First-principles data

formula  space group  case  method  theoretical bandgap energy [eV]  expt.
GeSiN2O  P21  (100) surface, 14.4 Å film  PBE+D3(BJ)  2.94  -
BiSbS3  P2_1/m  -  HSE06@PBE  0.94  -
strontium hydride  Fm-3m  -  HSE06@PBE  1.82  -
RuCoSi2  -  (001) slab, with a thickness of about 9 Å  LDA  0.00  -
KAuO2  P21/c  -  HSE06  2.50  -
Ga5PAs4  R3m  -  revTPSS  0.86  GaP0.2As0.8 (alloy, F-43m): band gap = 1.65 eV (300 K, direct, electroreflectance)
ScInAl2N4  P3m1  (11-20) surface, 5.0 Å film  B3LYP  2.58  -
Si3Ge2Sn (11-20) surface  P3m1  hydrogen-terminated film, 4.0 Å thick  HSE06@PBE  2.72  -
TiWAl4 (010) surface  Amm2  5.7 Å thin film  PBEsol  0.00  -
HfZrO4  Pmmn  (010) surface, 7.1 Å film  HSE06@PBE  5.41  -
RuNiAl2 (110) surface  P4/mmm  4.2 Å thin film  r²SCAN  0.00  -
Ga2AlPAs2 (010) surface  Imm2  6.0 Å thin film  SCAN  0.50  -
TaTiO4 (010) surface  Cmmm  13.6 Å thin film  LDA  0.00  -
MgHgIn4S8  F-43m  -  HSE06@PBE  1.93  -
HfPdSi  Pnma  -  PBE  0.00  -
high-temperature tetragonal niobium oxyphosphate  -  -  PBEsol  3.10  -
InGa2AlP4  Cm  (010) surface, 4.0 Å film  PBE  1.99  -
rutile germanium dioxide  P4_2/mnm  -  HSE06@PBE  3.62  band gap = 4.68 eV (rutile, 10 K, optical absorption)
Ge2Si (100) surface  Pmn2_1  hydrogen-terminated film, 7.8 Å thick  RPBE  1.26  -
cubic potassium borohydride (110) surface  F-43m  9.4 Å thin film  PBEsol+D3(BJ)  5.34  -
Mg2AsI  R3m  -  HSE06@PBE  1.45  -
silicon nitride  -  (0001) slab, with a thickness of about 7 Å  HSE06@PBE  3.26  -
MgCd2O3  P-3m1  -  PBE  0.55  -
Y3Sc2InN6  P2/m  -  rev-vdW-DF2  0.56  -